Calculated properties

D03-ordered triiron aluminide by DFT-r2SCAN -> ΔEf -0.14 eV per atom [lab value: formation enthalpy = -78 kJ/mol (assessed experimental data)]
MgV4O10 (space group P-1) by r2SCAN+U -> ΔEf -2.46 eV per atom
InBiBa4O8 (space group Cmmm, #65) by DFT-r2SCAN -> ΔEf -2.37 eV per atom
antiperovskite GaCr3N, no spin by DFT-r2SCAN -> ΔEf -0.11 eV per atom
Al3MnTa2 (space group R-3m, #166) by DFT-r2SCAN -> ΔEf -0.36 eV per atom
YNi4As2 (space group P42/mnm) by DFT-r2SCAN -> ΔEf -0.65 eV per atom
PtBaH6 (space group R-3m, #166) by DFT-r2SCAN -> ΔEf -0.47 eV per atom
InBiO2 (space group R-3m, #166), no spin by r2SCAN+rVV10 -> ΔEf -1.19 eV per atom
MnAl2Si (space group P63/mmc) by DFT-r2SCAN -> ΔEf -0.18 eV per atom
TcCaO3 (space group Pnma, #62) by DFT-r2SCAN -> ΔEf -2.43 eV per atom
Fe21O23 (space group P1, #1) by r2SCAN+U -> ΔEf -1.47 eV per atom
AgAlS2O8 (space group C2/m, #12) by r2SCAN+rVV10 -> ΔEf -1.75 eV per atom
Au8Cd (space group I4/mmm) by DFT-r2SCAN -> ΔEf -0.07 eV per atom
InMn2Ti3 (space group P3m1, #156) by DFT-r2SCAN -> ΔEf -0.14 eV per atom
Mo2Ba3O8 (space group C2/c, #15) by DFT-r2SCAN -> ΔEf -2.67 eV per atom
Ca5Si3 (space group I4/mcm) by DFT-r2SCAN -> ΔEf -0.56 eV per atom [lab value: formation enthalpy = -442.4 kJ/mol, or -0.5731 eV/atom (powder, 298 K, Knudsen effusion mass spectrometry and microbalance)]